{"formula": "Fe₄CoPtNi₂", "sg": "P4/mmm", "xc": "EAM (force field)", "elastic stiffness constant C44 [GPa]": 94.43}
{"formula": "TaWS₄", "sg": "P3̄m1", "case": "biaxial ε∥ = +1.2%, (0001) plane", "xc": "PBE+D3(BJ)", "lattice strain perpendicular to the (0001) planes [%]": -0.304}
{"formula": "V₅B₂Si", "sg": "I4/mcm", "case": "+2% axial strain along [001] at fixed cross-section", "xc": "GGA-PBEsol", "density of electronic states g(E) within roughly 0.4 eV on either side of the Fermi level [states/eV per atom]": 0.478, "energy relative to the unstrained structure [meV per atom]": 5.518, "longitudinal stress in uniaxial tension (+) or compression (−) [GPa]": 8.032}
{"formula": "MgZnSi₂N₄", "sg": "Pc", "case": "at 20 gigapascals", "xc": "r2SCAN+rVV10", "conduction-band effective mass [m0]": 0.39}
{"formula": "Cs₂InGaSe₄", "sg": "I4̄2m", "xc": "MACE-MPA-0 (machine-learned potential)", "enthalpy of formation [eV/atom]": -0.93}
{"formula": "CrTaNb₂N₄", "sg": "R3̄m", "xc": "GGA-PBEsol", "volume per atom [A^3/atom]": 10.0}
{"formula": "Eu₂SrPBi", "sg": "P4/mmm", "case": "at the lattice parameters of Ba₂SrPBi", "xc": "GGA-PBE", "mean nearest-neighbour (NN) spacing [angstrom]": 3.202, "average nearest-neighbor distance at the 6-coordinate Eu site [angstrom]": 3.547}
{"formula": "Cd₆S₃Se₂Te", "sg": "Cm", "case": "-1.5% axial strain along [001] at fixed cross-section", "xc": "GGA-PBEsol", "remark": "doubtful: the differences between the cells may be largely numerical noise or rounding", "hole conductivity effective mass (directional harmonic mean) [m0]": 0.231}
{"formula": "CdZn₅STe₅", "sg": "P3m1", "xc": "HSE06@PBE", "calculated band-gap energy [eV]": 1.04}
{"formula": "PdPtGeSi", "sg": "Pm", "case": "biaxial ε∥ = +1.5%, (001) plane", "xc": "GGA-PBE", "density of electronic states g(E) within roughly 0.2 eV on either side of the Fermi level [states/eV per atom]": 0.258, "energy relative to the unstrained structure [meV per atom]": 4.258, "average of the two in-plane principal stresses (tension taken as positive) [GPa]": 2.794}
{"formula": "HfTa2N3", "sg": "P-3m1", "xc": "TPSS", "density of electronic states g(E) within roughly 0.2 eV on either side of the Fermi level [states/eV per atom]": 0.363}
{"formula": "WMoTe₄", "sg": "P6̄m2", "xc": "rev-vdW-DF2", "remark": "doubtful", "hole conductivity effective mass (directional harmonic mean) [m0]": 1.286}
{"formula": "gallium telluride (GaTe)", "case": "atomically thin sheet, at the lattice parameters of GaSe", "xc": "LDA", "VBM depth below vacuum [eV]": 4.47}
{"formula": "MgMn₃S₄", "sg": "P4̄m2", "xc": "GGA-PBE", "remark": "doubtful: it includes the strain energy of another functional's geometry", "enthalpy of formation [eV/atom]": -0.81}
{"formula": "VSn₂S₂Se₄", "sg": "Cm", "case": "biaxial ε∥ = +0.75%, (001) plane", "xc": "LDA", "magnetization M [μ_B/atom]": 0.09}
{"formula": "Hg₂Mg₂S₃Se", "sg": "P3m1", "xc": "GGA-PBE", "conduction-band effective mass [m0]": 0.09}
{"formula": "V2MnSi", "sg": "Fm-3m", "xc": "GGA-PBE", "remark": "doubtful", "calculated band-gap energy [eV]": 0.00}
{"formula": "Sr₃HfTiO₇", "sg": "I4mm", "case": "biaxial ε∥ = -1%, (110) plane", "xc": "GGA-PBEsol", "calculated minimum direct energy gap [eV]": 2.096}
{"formula": "Hg₂SSe", "sg": "P3m1", "case": "biaxial ε∥ = -2.4%, (0001) plane", "xc": "LAK", "volume per atom [A^3/atom]": 28.7}
{"formula": "MoSSe", "sg": "P63mc", "xc": "r²SCAN", "remark": "doubtful: it includes the strain energy of another functional's geometry", "enthalpy of formation [eV/atom]": -0.85}
{"formula": "fcc platinum", "xc": "GGA-PBEsol", "elastic stiffness constant C44 [GPa]": 78.45, "Poisson's ratio (Voigt–Reuss–Hill average)": 0.393, "longitudinal acoustic velocity (polycrystalline average) [km s⁻¹]": 4.156, "polycrystalline transverse sound velocity [km s⁻¹]": 1.742, "Debye temperature derived from elastic moduli [K]": 237.6, "measured": "C44 = 77 GPa (extrapolated to 0 K), Poisson's ratio = 0.38 (fcc, commercial purity), longitudinal speed of sound = 3.96 km/s (polycrystal, 293 K), transverse speed of sound = 1.67 km/s (polycrystal, 293 K), Debye temperature = 220 K (fcc)"}
{"formula": "2H delafossite copper indium oxide", "xc": "GGA-PBE", "lowest zone-centre optic mode frequency (negative when imaginary) [cm-1]": 37.96}
{"formula": "Li2BiNbO6", "sg": "R-3", "xc": "vdW-DF", "lowest zone-centre optic mode frequency (negative when imaginary) [cm-1]": 98.49}
{"formula": "cubic double perovskite Sr2MnWO6", "sg": "Fm-3m", "xc": "r²SCAN", "magnetization M [μ_B/atom]": 0.50}